ClH2Li2P in Pm / vdW-DF / calculated band gap: 0.00 eV
ordered TiTa0.5Nb0.5Al6 in Pmmm, under uniaxial strain of +2% in the [100] direction / LAK / calculated band gap: 0.00 eV
ordered In0.25Ga0.25Al0.5P in R3m, under uniaxial strain of -1.5% in the [0001] direction / PBEsol / calculated band gap: 1.16 eV
ScCu in Pm-3m, on the lattice of ScAg / PBE / calculated band gap: 0.00 eV; vs lab value: unstrained ScCu (CsCl type, Pm-3m): band gap = 0 eV (a metal, no gap)
diopside (calcium magnesium disilicate), +2% equibiaxial strain in (001) / PBE0@PBE / calculated band gap: 7.59 eV
C5Si in P3m1 / HSE06 / calculated band gap: 2.65 eV
CoW5 in Cmmm / r2SCAN+rVV10 / calculated band gap: 0.00 eV
GaN3ScY in P3m1, -2.4% equibiaxial strain in (0001) / HSE06 / calculated band gap: 1.75 eV
MgPbPt in Imma / PBE / calculated band gap: 0.00 eV
rock-salt indium(II) selenide in Fm-3m, under 1 GPa pressure / WC+SOC / calculated band gap: 0.00 eV; vs lab value: InSe (phase not stated) at ambient pressure: band gap = 1.2 eV (approximate)
rutile GeO2 in P42/mnm, at 8 GPa / PBE / calculated band gap: 2.33 eV; vs lab value: GeO2 (rutile, P42/mnm) at ambient pressure: band gap = 4.68 eV
SSe2Sn3 in Cmmm / TASK (remark: doubtful: the k-points may have missed a band edge, or a crossing of bands) / calculated band gap: 0.42 eV
MgO3Zn2 in Imm2 / LDA / calculated band gap: 1.45 eV; vs lab value: MgO3Zn2 (alloy, P63mc): band gap = 3.99 eV (film, optical transmission)
anti-Ruddlesden–Popper Ba4As2O in I4/mmm / PBEsol+D3(BJ) / calculated band gap: 0.56 eV
ordered Hf0.5Zr0.5SiSe4 in Pmm2, under 7.5 GPa pressure / HSE03 / calculated band gap: 0.00 eV
ordered Al0.75In0.25N in Pm-3m, under 9 GPa pressure / HSE06@PBE / calculated band gap: 3.54 eV